DFT results

Zr₂₇O₄₉ (P3m1, No. 156), biaxial ε∥ = +1.6%, (112̄0) plane
functional: r²SCAN
volume: 11.8 Å³ per atom

Al₂Ga₂AsSb₃ (Pmm2, No. 25), Pm ordered phase
functional: GGA-PBEsol
volume: 27.3 Å³ per atom

PdCu₃Sc₄ (Cmmm, No. 65)
functional: PET-OMat-S (machine-learned potential)
volume: 17.5 Å³ per atom

Mn₄Sr₂Si₃Ge (Amm2, No. 38), pressure: 4 GPa
functional: r²SCAN
remark: doubtful: the run may have ended in a false, metastable or unconverged electronic or spin state
volume: 17.4 Å³ per atom

TiNbSi4 (F222), -2.4% uniaxial strain along [010]
functional: MACE-MPA-0 (machine-learned potential)
volume: 14.3 Å³ per atom

Ni₂ZrAs₂ (I4/mmm, No. 139)
functional: PET-OMat-S (machine-learned potential)
volume: 15.1 Å³ per atom

PtRu₃ (I4/mmm, No. 139)
functional: PET-OMat-S (machine-learned potential)
volume: 14.2 Å³ per atom

GaHgSbTe (R3m, No. 160)
functional: GGA-PBEsol
volume: 31.4 Å³ per atom

4H-ZnS (P6₃mc, No. 186)
functional: Stillinger-Weber (force field)
volume: 19.7 Å³ per atom
lab value: volume = 19.81 Å³/atom (4-layer polytype, diffraction)

MgBa₂S₂Br₂ (I4/mmm, No. 139), biaxial ε∥ = +2.4%, (001) plane
functional: GGA-PBEsol
volume: 29.4 Å³ per atom

CO₂ phase III
functional: MACE-MPA-0+D3(BJ) (machine-learned potential)
volume: 16.8 Å³ per atom
lab value: CO2 (Pa-3): volume = 14.82 Å³/atom (150 K, diffraction)

Ir₂P₃N (P2₁, No. 4)
functional: SG4
volume: 13.6 Å³ per atom